Simulation summary

| compound | space group | experimental value | method | remark | result |
|---|---|---|---|---|---|
| Cs4AgI3 | Im-3m, cubic | - | derived from r²SCAN and from the RPA on the volume (on r²SCAN's orbitals) | - | RPA-induced shrinkage 4.1 % |
| La2Ni2Te5 | C2, monoclinic | - | r²SCAN+rVV10 | the magnetic order is undecided | largest local moment 0.37 μB; μ_0M 0.00 T; spin polarization ratio at the Fermi energy (absolute value) 0.00 %; FM stabilisation energy against the most favourable competing order -2 meV per magnetic atom |
| HfTi2O6 | P42/mnm, tetragonal | - | r²SCAN | - | calculated E_g (direct) 2.65 eV |
| Zn3NiS5 | P21, monoclinic | - | r²SCAN+rVV10 | - | largest local moment 1.22 μB; μ_0M 0.00 T; spin polarization ratio at the Fermi energy (absolute value) 4 %; FM stabilisation energy against the most favourable competing order -81 meV per magnetic atom |
| RbBa2BiTe | Pnma, orthorhombic | - | r²SCAN+rVV10 | - | shear modulus 10 GPa; E-modulus 25 GPa |
| Sr2Ga3Si4 | C2/m | - | r²SCAN | - | enthalpy of formation -0.33 eV atom⁻¹ |
| TiNb2O3 | P4/mmm, tetragonal | - | r²SCAN | - | average volume per atom 12.1 Å3/atom |
| Y2MoN4 | Pnma, orthorhombic | - | r²SCAN | - | D_calc 5.11 g/cm3; atomization energy per atom 6.16 eV atom⁻¹ |
| Li4NbO5 | C2/c, monoclinic | - | r²SCAN | the magnetic order is undecided | largest local moment 0.76 μB; μ_0M 0.13 T; FM stabilisation energy against the most favourable competing order 0.0 meV per magnetic atom |
| potassium vanadyl phosphate | P4/n, tetragonal | - | r²SCAN+U | - | D_calc 2.72 g/cm3; ΔE vs. competing phases 40 meV atom⁻¹ |
| VB2O4 | P21/c, monoclinic | - | r²SCAN+U | - | net magnetic moment μ 0.00 μB per atom |
| delafossite copper indium oxide | - | - | r²SCAN+U+rVV10 | - | shear modulus 38 GPa; E-modulus 104 GPa |
| ordered Rb0.25K0.5Li0.25Ge0.5Si0.5 | Pnma, orthorhombic | - | r²SCAN | - | D_calc 2.60 g/cm3; ΔE vs. competing phases 3 meV atom⁻¹; atomization energy per atom 2.89 eV atom⁻¹ |
| LiZr10CoPd10Pb10 | C222, orthorhombic | - | PBEsol | - | average volume per atom 20.7 Å3/atom |
| K3MnGa2O6(OH)4 | C2 | - | r²SCAN | - | shear modulus 10 GPa; E-modulus 27 GPa |
| TiFe2H6 | P6/mmm, hexagonal | - | a learned potential, on a structure that the potential relaxed and DFT didn't | - | MLIP-relaxed volume (no DFT relaxation) 6.55 Å3/atom; energy of formation ΔE_f from a machine-learned interatomic potential at the geometry optimized with that potential rather than DFT 0.079 eV atom⁻¹; MLIP energy above competing phases (MLIP-relaxed structure, no DFT relaxation) 247 meV atom⁻¹ |
| Al2W3N6 | P6322, hexagonal | - | r²SCAN | - | net magnetic moment μ 0.00 μB per atom |
| SrCu2F6 | C2/c, monoclinic | - | r²SCAN+rVV10 | - | calculated E_g (direct) 1.45 eV |
| Y3NiO6 | P-1, triclinic | - | r²SCAN+U | - | average volume per atom 12.9 Å3/atom |
| TiV2N3 (001) | Immm, orthorhombic | - | r²SCAN | - | electron work function 3.10 eV |
| indium vanadate (001) | I41/a, tetragonal | - | r²SCAN | - | IP 8.13 eV |
| ordered Ga0.75Al0.25N | Pmn21, orthorhombic | - | an optimally tuned hybrid (PBE-based, with a spin-orbit correction) | - | offset of the lowest direct gap above the band gap, calculated with the optimally tuned hybrid 0.00 eV |
| V3Se4 | C2/m | volume 18.24 Å³/atom (diffraction) | r²SCAN+rVV10 | - | average volume per atom 19.1 Å3/atom |
| CoRhIn2 (110) | Fm-3m, cubic | - | r²SCAN | - | electron work function 4.49 eV |